Calculated properties

[SCAN] HfZrO4 in R-3m, #166, 3 GPa: V/N = 10.6 Å^3/atom
[DFT-PBEsol] CuAl5 in P-3m1, #164, uniaxially strained by -4.5% along [0001]: V/N = 15.3 Å^3/atom
[PBE+U] SrDyMn4O7 in C2: V/N = 14.3 Å^3/atom
[DFT (LDA)] SnPbSeTe in Pmn21: V/N = 28.9 Å^3/atom
[GFN1-xTB (tight binding)] ZrTi4N5 in Immm, #71, under biaxial strain of -1% in the (001) plane: V/N = 9.2 Å^3/atom
[rev-vdW-DF2] GeSnO2 in Pmm2, #25: V/N = 16.1 Å^3/atom
[DFT-PBE] IrSi in F-43m, at 12 GPa: V/N = 17.9 Å^3/atom; vs observed: IrSi (Pnma) at ambient pressure: volume 13.99 Å³/atom (diffraction)
[r2SCAN+rVV10] GeC in R3m, #160: V/N = 12.0 Å^3/atom